Computed values

* tetragonal Ti<sub>4</sub>Ru<sub>5</sub>Al in P4/mmm, no. 123, +1.2% [100] uniaxial strain: GGA-PBEsol cell volume per atom 14.0 Å3/atom
* tetragonal MgScAlTe<sub>4</sub> in I-4, no. 82, +0.5% [110] uniaxial strain: r²SCAN cell volume per atom 34.9 Å3/atom
* orthorhombic ordered GaP<sub>0.25</sub>As<sub>0.25</sub>Sb<sub>0.5</sub> in Amm2, no. 38, P = 0.5 GPa: SevenNet-0 (machine-learned potential) cell volume per atom 25.5 Å3/atom
* β-ZrSi, -2% [001] uniaxial strain: HISS cell volume per atom 17.2 Å3/atom; vs experiment: unstrained ZrSi (Cmcm): volume 17.49 Å³/atom (diffraction)
* orthorhombic Al<sub>3</sub>BAs<sub>3</sub>Sb in Amm2, no. 38: OFR2 cell volume per atom 21.7 Å3/atom
* cubic TaCu in Pm-3m, no. 221: vdW-DF3-opt1 cell volume per atom 14.7 Å3/atom
* Ta3VC2P2 in P-3m1: r²SCAN cell volume per atom 12.9 Å3/atom
* monoclinic ordered Hf<sub>0.5</sub>Zr<sub>0.5</sub>SeTe in C2/m, no. 12: optB88-vdW cell volume per atom 29.3 Å3/atom
* Sc3Ni2Cd in P4/mmm: MS1 cell volume per atom 17.7 Å3/atom
* nitronium nitrate (N2O5) in P63/mmc, at 2 GPa: HSE06+D3 cell volume per atom 11.1 Å3/atom; vs experiment: N2O5 (P63/mmc) at ambient pressure: volume 11.89 Å³/atom (diffraction)
* monoclinic In<sub>5</sub>GaP<sub>4</sub>Sb<sub>2</sub> in Cm, no. 8, -0.8% biaxial strain parallel to (001): r²SCAN cell volume per atom 27.3 Å3/atom
* trigonal Sr<sub>3</sub>HgSb<sub>2</sub>O<sub>9</sub> in P-3m1, no. 164: r²SCAN cell volume per atom 14.1 Å3/atom
* orthorhombic ordered Ga<sub>0.2</sub>Al<sub>0.8</sub>As<sub>0.8</sub>Sb<sub>0.2</sub> in Imm2, no. 44, -0.75% biaxial strain parallel to (001): HSE cell volume per atom 23.8 Å3/atom
* tetragonal SeO<sub>2</sub> in P4<sub>2</sub>/mbc, no. 135: HSE06+D3 cell volume per atom 14.9 Å3/atom; vs experiment: volume 14.75 Å³/atom (286 K, diffraction)
* Ru2Co2GeSi in P4mm: HISS (remark: doubtful: the cell isn't fully relaxed) cell volume per atom 15.5 Å3/atom
* rhombohedral Y<sub>4</sub>Al<sub>3</sub>N<sub>7</sub> in R3m, no. 160: PET-OMAD-S (machine-learned potential) cell volume per atom 11.7 Å3/atom